Benchmark for CsCo2Se2 (I4/mmm)

Lattice constant a. Measurements give 3.914 Å (single crystal, 10 K, single-crystal neutron diffraction on a triple-axis spectrometer) and 3.842 Å (100 K, neutron powder diffraction). Calculations give 3.836 Å with PBEsol and 3.899 Å with r2SCAN.

Lattice constant c. Measurements give 14.85 Å (single crystal, 10 K, single-crystal neutron diffraction on a triple-axis spectrometer) and 15.041 Å (100 K, neutron powder diffraction). Calculations give 14.21 Å with PBEsol and 15.44 Å with r2SCAN.